Simulation summary

At the PBEsol level, In<sub>2</sub>Al<sub>2</sub>PBi<sub>3</sub> (P-4m2, No. 115) shows a Voigt–Reuss–Hill shear modulus of 20.21 GPa, a Young's modulus (Voigt–Reuss–Hill average) of 52.73 GPa, an elastic constant C<sub>11</sub> of 74.56 GPa, an elastic constant C<sub>12</sub> of 25.66 GPa, an elastic constant C<sub>13</sub> of 35.12 GPa and an elastic constant C<sub>33</sub> of 64.30 GPa.

According to r2SCAN+rVV10, Pt2CoNiCu2Al4 (Cm) has a DOS within ~0.4 eV of E<sub>F</sub> of 0.541 states/eV per atom and a ΔE<sub>mix</sub> vs. P3m1 PtNiCuAl<sub>2</sub> and P3m1 PtCoCuAl<sub>2</sub> of 0.515 meV/atom.

According to HSE06, InAl4P5 (R3m) (at 1.5 GPa) (remark: without LO-TO splitting) has a highest optical phonon frequency at Γ of 489 1/cm.

According to PBEsol, Au<sub>2</sub>ZnSnS<sub>3</sub>Te (Cm, No. 8) has a cell volume per atom of 24 Å^3/atom.

According to HSE06, TiAgGa2 (P4/mmm) has a computed band gap of 0.0 eV.

At the PET-OMAD-S (machine-learned potential) level, β-lead dioxide (P4<sub>2</sub>/mnm, No. 136) (remark: without LO-TO splitting) shows a highest optical phonon frequency at Γ of 597 1/cm. Measurements on it find a highest zone-centre phonon of 653 cm⁻¹ (Raman).

According to PET-MAD-S 1.6 (machine-learned potential), TaOsP (P-62m, No. 189) has a Voigt–Reuss–Hill shear modulus of 98.26 GPa, a Young's modulus (Voigt–Reuss–Hill average) of 261.4 GPa, an elastic constant C<sub>11</sub> of 464.0 GPa, an elastic constant C<sub>12</sub> of 206.7 GPa, an elastic constant C<sub>13</sub> of 164.9 GPa and an elastic constant C<sub>33</sub> of 343.9 GPa.

According to PBEsol, Hg<sub>5</sub>Se<sub>3</sub>Te<sub>2</sub> (Imm2, No. 44) (remark: without LO-TO splitting) has a highest optical phonon frequency at Γ of 169 1/cm.

According to PBEsol, RbSnInBr<sub>6</sub> (P312, No. 149) has a cell volume per atom of 38 Å^3/atom.

At the PBEsol level, SrTaP<sub>2</sub>O<sub>8</sub> (C2/m, No. 12) shows a computed band gap of 0.0 eV.

According to PET-MAD-S 1.6 (machine-learned potential), Ga<sub>5</sub>N<sub>4</sub>Sb (R3m, No. 160) has a bulk modulus K of 98 GPa.

At the AM05 level, SrCaNI (P-3m1, No. 164) shows a lowest optical phonon frequency at Γ (imaginary shown as negative) of 48.03 1/cm.

At the RS-DDH level, lutetium tantalate (Cmc2<sub>1</sub>, No. 36) shows a computed lowest direct band-gap energy E<sub>dir</sub> of 6.011 eV.

According to r2SCAN, Zn<sub>3</sub>In (I4/mmm, No. 139) (constrained to the Pd<sub>3</sub>In lattice) (remark: without LO-TO splitting) has a highest optical phonon frequency at Γ of 184 1/cm.

At the PET-OMat-S (machine-learned potential) level, BaSrAuAg (F-43m, No. 216) shows a bulk modulus K of 28 GPa.

At the HSE06 level, Li<sub>2</sub>CaOTe (P4/mmm, No. 123) shows a ρ<sub>calc</sub> of 3.767 g/cc, a ⟨d<sub>NN</sub>⟩ of 2.382 Å, an a-axis lattice constant of 4.359 Å, a c lattice constant of 4.584 Å and a mean distance d<sub>avg</sub> of the 12 nearest atoms from the Te site of 3.136 Å.

At the optB88-vdW level, K<sub>2</sub>Ca<sub>2</sub>BiAs (P4mm, No. 99) ((001) plane strained biaxially by +0.75%) shows a computed band gap of 1.0 eV.

At the HSE06 level, TaNb2V2 (Cmcm) (remark: doubtful: it relaxed to a cell whose proportions differ from the given one's by over 8%) shows a DOS within ~0.4 eV of E<sub>F</sub> of 1.107 states/eV per atom, a highest zone-center phonon frequency of the computed cell of 244.0 1/cm and a ΔE<sub>mix</sub> vs. I4/mmm Ta<sub>3</sub>V<sub>2</sub> and I4/mmm Nb<sub>3</sub>V<sub>2</sub> of 4.600 meV/atom.

At the r2SCAN+rVV10 level, Zr2S3Te (P3m1) shows a cell volume per atom of 25 Å^3/atom.

At the MACE-MPA-0 (machine-learned potential) level, BaSr<sub>2</sub>ZrSn<sub>2</sub>O<sub>9</sub> (P3m1, No. 156) (remark: without LO-TO splitting) shows a highest optical phonon frequency at Γ of 755 1/cm.

At the r2SCAN level, Hf3PtCu2 (P4/mmm) shows a cell volume per atom of 17 Å^3/atom.

According to LDA, copper(I) dicyanamide (Cmcm, No. 63) ((010) plane strained biaxially by +1%) (remark: doubtful: it relaxed to a cell whose proportions differ from the given one's by over 8%; without LO-TO splitting) has a highest optical phonon frequency at Γ of 2405 1/cm. Experimentally, unstrained CuC2N3 (Cmcm) has a highest zone-centre phonon of 2294 cm⁻¹ (powder, Raman and infrared spectroscopy).

According to DD-r2SCANH, Bi<sub>2</sub>VSbO<sub>8</sub> (I-4, No. 82) (pressure: 5 GPa) has a computed band gap of 3.8 eV.

According to PET-OMat-S (machine-learned potential), Al<sub>4</sub>PAs<sub>3</sub> (Pmm2, No. 25) has a Voigt–Reuss–Hill shear modulus of 41.05 GPa, a Young's modulus (Voigt–Reuss–Hill average) of 103.2 GPa, a VRH Poisson's ratio of 0.257, a theoretical Vickers hardness (H<sub>v</sub>, empirical model) of 6.199 GPa, a longitudinal wave velocity of the polycrystalline aggregate of 6.162 km s⁻¹ and a polycrystalline transverse sound velocity of 3.524 km s⁻¹.